elpasolite Cs2KBiCl6 by r²SCAN+rVV10 → volume per atom 35.2 Å^3/atom
CaCu2Ga2 (I4/mmm, no. 139) by DFT-PBEsol → volume per atom 17.2 Å^3/atom
Mg2ZnIn (Fm-3m) by DFT (r2SCAN) → volume per atom 20.0 Å^3/atom
PdPtAs4 (P2_1/c, no. 14) by r²SCAN+rVV10 → volume per atom 18.0 Å^3/atom
InBrF2 (C2/m, no. 12) by optB86b-vdW → volume per atom 21.0 Å^3/atom
Hf5SiBi3 (P6_3/mcm, no. 193) by r²SCAN+rVV10 → volume per atom 21.2 Å^3/atom
CuC4N3 (Cc) by DFT (r2SCAN) → volume per atom 20.7 Å^3/atom
RbAsO2 (Pbcm) by r²SCAN+rVV10 → volume per atom 19.0 Å^3/atom [experiment: volume = 19.13 Å³/atom (diffraction)]
Li2CaNiH4 (I-42m, no. 121) by DFT (r2SCAN) → volume per atom 9.4 Å^3/atom
TaW2Tc (F-43m, no. 216) by DFT (r2SCAN) → volume per atom 15.9 Å^3/atom
Sr2CuSiH2 (R3m) by DFT (r2SCAN) → volume per atom 19.6 Å^3/atom
Cs2Sn2O3 (Pmmn) by DFT (r2SCAN) → volume per atom 26.4 Å^3/atom [experiment: Cs2Sn2O3 (Pnma): volume = 26.63 Å³/atom (diffraction)]
Tm3ScNi8Sn4 (Pm-3m, no. 221) by DFT (r2SCAN) → volume per atom 15.8 Å^3/atom
K2GeCl6 (P-3m1, no. 164) by r²SCAN+rVV10 → volume per atom 25.3 Å^3/atom
TaW2 (P-3m1, no. 164) by DFT (r2SCAN) → volume per atom 16.5 Å^3/atom
SrCoO2 (Cmmm, no. 65) by DFT (r2SCAN) → volume per atom 13.2 Å^3/atom
Hf2BiH2 (P-3m1) by rev-vdW-DF2 → volume per atom 14.8 Å^3/atom
LaIrSiN (P4/nmm, no. 129) by DFT (r2SCAN) → volume per atom 16.6 Å^3/atom
NbMoCo (Fmmm, no. 69) by DFT (r2SCAN) → volume per atom 14.6 Å^3/atom
ThRuC (P4_2/mmc, no. 131) by DFT-PBE → volume per atom 18.1 Å^3/atom
GaSn2TaO6 (R3, no. 146) by hybrid DFT (HSE06) → volume per atom 17.8 Å^3/atom
Te3I2 (C2/m, no. 12) by optB86b-vdW → volume per atom 37.3 Å^3/atom
marcasite FeS2 (Pnnm, no. 58) by DFT (r2SCAN) → volume per atom 13.5 Å^3/atom [experiment: volume = 13.61 Å³/atom (diffraction)]
Li4SeBr2 (R3m) by r²SCAN+D4 → volume per atom 21.6 Å^3/atom
LaThN2Cl (P3m1, no. 156) by DFT (r2SCAN) → volume per atom 20.9 Å^3/atom
Li2Sr2As2Te (R-3m) by DFT-PBE → volume per atom 26.4 Å^3/atom
CaCo2B2 (Fddd) by DFT (r2SCAN) → volume per atom 11.9 Å^3/atom
CaPtN (P4_2/mmc, no. 131) by DFT (r2SCAN) → volume per atom 16.8 Å^3/atom
YBiTe (P4/nmm) by DFT-PBEsol → volume per atom 28.8 Å^3/atom
Ba2HoNbO6 (Fm-3m) by DFT (r2SCAN) → volume per atom 15.0 Å^3/atom
La2MgO4 (I4/mmm) by DFT (r2SCAN) → volume per atom 13.6 Å^3/atom
CaYbN (P3m1, no. 156) by r²SCAN+rVV10 → volume per atom 21.8 Å^3/atom